DFT (LDA) run on rock-salt indium mononitride, keeping the ScN lattice finished: Poisson's ratio (Hill average) = 0.299, longitudinal speed of sound in a polycrystal = 7.479 km/s, transverse speed of sound in a polycrystal = 4.006 km/s, elastic Debye temperature = 601.2 K; vs experiment: unstrained InN (P63mc): Debye temperature = 660 K (calorimetric, fit over narrow temperature range, heat capacity Debye fit)
DFT (PBEsol) run on hexagonal W2NbCN2 [P-6m2] (remark: without LO-TO splitting) finished: highest zone-center phonon frequency = 702 cm-1
rigid-ion Morse (force field) run on monoclinic Ge3SiO8 [P2], uniaxial strain ε = +1.5% along [100] finished: volume = 9.2 Å³/atom
DFT (PBE) run on trigonal Mg2CaSb2 [P-3m1], uniaxial strain ε = +2.4% along [1-100] finished: mean electron effective mass = 0.30 m_e
DFT (PBE) run on cubic zinc telluride (ZnTe) [F-43m], under biaxial strain of -3% in the (110) plane finished: energy relative to the unstrained cell = 15.21 meV/atom, mean in-plane stress, positive in tension = -2.725 GPa
PET-MAD-S 1.6 (machine-learned potential) run on Al3P2As [Imm2], +2.4% biaxial strain in the (001) plane, other dimensions held finished: energy relative to the unstrained cell = 12.38 meV/atom, mean in-plane stress, positive in tension = 3.705 GPa
DFT (PBE) run on RuNiAl2 [P4/mmm], +3% shear strain between [100] and [001] finished: mean distance to the nearest neighbour = 2.532 Å, shortest distance from Al to its first shell of neighbours = 2.529 Å, longest distance from Al to its first shell of neighbours = 3.002 Å
rSCAN run on wurtzite boron nitride finished: calculated smallest direct gap = 8.912 eV; vs experiment: BN (hexagonal layered, P63/mmc): smallest direct gap = 6.36 eV (film, 300 K, photocurrent excitation spectroscopy)